DFT results

A nitrogen-for-oxygen substitution (site 1 of 6) in ordered In0.5Ga1.5O3 (space group Cm, No. 8) (16.7% N) was studied in PBEsol, where its unit-cell edge length c equals 6.423 Å and its doped-site bond distance d_avg, averaged over the 3 nearest neighbours equals 1.911 Å. Within PBE+D3(BJ), a tellurium-for-iodine substitution (site 3 of 6) in copper monoiodide (space group P3m1, No. 156) (1 in 18) (remark: doubtful) is found to have a unit-cell edge length c of 21.23 Å and a doped-site bond distance d_avg, averaged over the 4 nearest neighbours of 2.557 Å. gold sesquioxide (space group Fdd2, No. 43) was studied in PBE, where its unit-cell edge length c equals 4.047 Å. As measured, Au2O3 (Fdd2) has a = 10.52, b = 12.827, c = 3.838 Å (diffraction, on the paper's own axes). A barium-for-rubidium substitution in rubidium chloride (space group R-3m, No. 166) (under +1% of biaxial strain in the (111) plane, 6.25% Ba) was studied in PBE (remark: doubtful), where its unit-cell edge length c equals 6.972 Å. MgAl2H8 (space group P-3m1) was studied in r2SCAN+D3(BJ) (remark: doubtful), where its unit-cell edge length c equals 5.711 Å. Experimentally, MgAl2H8 (P-3m1) has a = 5.195, c = 5.854 Å (trigonal). An oxygen-for-fluorine substitution (site 1 of 4) in CaPbF4 (space group P2_1/m, No. 11) (12.5% O) was studied in PBEsol, where its unit-cell edge length c equals 7.390 Å, its doped-site bond distance d_avg, averaged over the 3 nearest neighbours equals 2.308 Å and its relative change in volume per atom equals -2.604 %. Within rev-vdW-DF2, an iodine-for-tellurium substitution (site 1 of 8) in Ti2WMoTe8 (space group P3m1, No. 156) (1 in 24) (remark: doubtful) is found to have a unit-cell edge length c of 27.89 Å. Within rev-vdW-DF2, alpha-PbO (space group P4/nmm) (remark: doubtful) is found to have a unit-cell edge length c of 5.039 Å. In experiments on it, a = 3.98, c = 5.023 Å (α-PbO litharge, tetragonal). Within PBEsol, Au2Cu (space group P-3m1, No. 164) is found to have a unit-cell edge length c of 6.676 Å, a ρ_calc of 16.23 g/cc, a nearest-neighbor distance averaged over all atoms of 2.666 Å and a shortest interatomic distance of 2.666 Å. Within PBE+D3(BJ), tin(II) oxide (space group Pmn2_1, No. 31) (remark: doubtful) is found to have a unit-cell edge length c of 3.867 Å. A lanthanum-for-yttrium substitution in yttrium monobromide (space group P-3m1, No. 164) (5.56% La) was studied in r2SCAN+D3(BJ), where its unit-cell edge length c equals 10.01 Å. Within rev-vdW-DF2, an antimony-for-tin substitution (site 3 of 3) in CuSn3O4 (space group P4mm, No. 99) (1 in 12) (remark: doubtful) is found to have a unit-cell edge length c of 8.909 Å.